Calculated properties

Compound, Theory, Average volume per atom [Å³/atom], experimental value
kesterite-type Cu₂ZnSnS₄, HSE06 hybrid DFT, 20.2, "volume = 20.02 Å³/atom (293 K, diffraction)"